{"formula": "PbHg3Te4", "sg": "No. 215", "xc": "EV93", "remark": "doubtful: the gap is so narrow that the bands may be inverted", "electron effective mass m* [m_e]": 0.24}
{"formula": "Sn2In3IrScY2", "sg": "No. 38", "xc": "DFT (PBEsol)", "elastic Debye temperature θD [K]": 286.0}
{"formula": "VPd5", "sg": "Cmmm", "xc": "MEAM (force field)", "atomic volume [Å³/atom]": 14.6}
{"formula": "Ni2FeMg5O8", "sg": "No. 123", "xc": "OFR2", "remark": "not the ground state", "magnetization M [Bohr magnetons per atom]": 0.50}
{"formula": "Sn2VS4Se2", "sg": "No. 12", "case": "keeping the TaSn2S4Se2 lattice", "xc": "rVV10", "magnetization M [Bohr magnetons per atom]": 0.10}
{"formula": "C8H12O4", "sg": "No. 2", "xc": "r2SCAN+D3(BJ)", "atomic volume [Å³/atom]": 7.9, "experiment": "volume = 8.54 Å³/atom (298 K, diffraction)"}
{"formula": "CsY5S8", "sg": "C2/m", "xc": "DFT (r2SCAN)", "electron effective mass m* [m_e]": 0.66}
{"formula": "SnAu3", "sg": "No. 59", "xc": "MACE-MPA-0 (machine-learned potential)", "modulus of rigidity (Hill average) [GPa]": 7.47, "Young's modulus (Voigt–Reuss–Hill average) [GPa]": 21.82, "Poisson's ratio (Voigt–Reuss–Hill average)": 0.461, "longitudinal sound velocity vl (polycrystalline) [km/s]": 2.627, "transverse sound velocity vt of the polycrystalline aggregate [km/s]": 0.707, "elastic Debye temperature θD [K]": 88.89}
{"formula": "AgPd", "sg": "No. 227", "xc": "r2SCAN+SOC", "electronic DOS in a window of about ±0.2 eV centered on the Fermi energy [states/eV per atom]": 0.518}
{"formula": "HfPt2S2Se4", "sg": "P3m1", "case": "-2.4% biaxial strain in the (0001) plane", "xc": "HSE06+D3", "a [Å]": 3.573, "unit cell dimension c [Å]": 17.56, "density ρ [g/cm^3]": 8.117, "average nearest-neighbor distance [Å]": 2.480, "minimum first-shell coordination distance d_min of Pt [Å]": 2.392, "longest Pt bond length in the first coordination shell [Å]": 2.472}
{"formula": "In2O6BrCl", "sg": "No. 160", "xc": "BLYP", "calculated direct band gap [eV]": 2.648}
{"formula": "TaMo2TiSi4", "sg": "No. 25", "xc": "SevenNet-0 (machine-learned potential)", "remark": "without LO-TO splitting", "highest optical phonon frequency at Γ [cm-1]": 402}
{"formula": "Ir3RuSe8", "sg": "R-3", "xc": "DFT (r2SCAN)", "electronic DOS in a window of about ±0.4 eV centered on the Fermi energy [states/eV per atom]": 0.652}
{"formula": "CuSnBaSe3", "sg": "No. 11", "xc": "BEEF-vdW", "electronic DOS in a window of about ±0.4 eV centered on the Fermi energy [states/eV per atom]": 0.461}
{"formula": "Sc2PdNi3Al2", "sg": "P3m1", "xc": "PET-OMat-S (machine-learned potential)", "atomic volume [Å³/atom]": 15.3}
{"formula": "RePd6Au2", "sg": "C2/m", "case": "+0.5% biaxial strain in the (010) plane", "xc": "DFT (r2SCAN)", "a [Å]": 8.879, "unit cell dimension b [Å]": 3.933, "unit cell dimension c [Å]": 8.388, "density ρ [g/cm^3]": 14.60, "average nearest-neighbor distance [Å]": 2.730, "minimum first-shell coordination distance d_min of Pd [Å]": 2.718}